Simulation summary

| Compound | Space group | lab value | Method | Volume at 300 K with vibrations by a learned potential [Å³ per atom] |
|---|---|---|---|---|
| LiNiO2 | C2/m | - | a learned potential, at 300 K with vibrations, on a structure that the potential relaxed and DFT didn't | 8.42 |
| Sc2InAl | Fm-3m | - | a learned potential, at 300 K with vibrations, on a structure that the potential relaxed and DFT didn't | 20.82 |
| LaCo5P3 | Cmcm | - | a learned potential, at 300 K with vibrations, on a structure that the potential relaxed and DFT didn't | 13.19 |
| Pt3In7 | #229 | volume = 20.95 Å³/atom (293 K, diffraction) | a learned potential, at 300 K with vibrations, on a structure that the potential relaxed and DFT didn't | 21.01 |
| BaRh4Sb12 | Im-3 | - | a learned potential, at 300 K with vibrations, on a structure that the potential relaxed and DFT didn't | 24.04 |
| Li2CrO2F | #164 | - | a learned potential, at 300 K with vibrations, on a structure that the potential relaxed and DFT didn't | 8.63 |
| LuCu2Ga | #225 | - | a learned potential, at 300 K with vibrations, on a structure that the potential relaxed and DFT didn't | 15.88 |
| chromium aluminium carbide MAX phase | - | - | a learned potential, at 300 K with vibrations, on a structure that the potential relaxed and DFT didn't | 11.23 |
| dipotassium telluride (K2Te) | #62 | K2Te (Fm-3m): volume = 46.50 Å³/atom (diffraction) | a learned potential, at 300 K with vibrations, on a structure that the potential relaxed and DFT didn't | 40.64 |
| CaLaON | #216 | - | a learned potential, at 300 K with vibrations, on a structure that the potential relaxed and DFT didn't | 16.61 |
| Na2Mo3As3 | #187 | - | a learned potential, at 300 K with vibrations, on a structure that the potential relaxed and DFT didn't | 21.08 |
| Mg2Ir5BeB2 | #127 | - | a learned potential, at 300 K with vibrations, on a structure that the potential relaxed and DFT didn't | 12.17 |
| Ni4BeB4 | #15 | - | a learned potential, at 300 K with vibrations, on a structure that the potential relaxed and DFT didn't | 7.94 |
| RbK4AgSb2 | #166 | - | a learned potential, at 300 K with vibrations, on a structure that the potential relaxed and DFT didn't | 37.70 |
| Li3PdAg2 | P-3m1 | - | a learned potential, at 300 K with vibrations, on a structure that the potential relaxed and DFT didn't | 14.73 |
| NaHfZr2N4 | #65 | - | a learned potential, at 300 K with vibrations, on a structure that the potential relaxed and DFT didn't | 12.04 |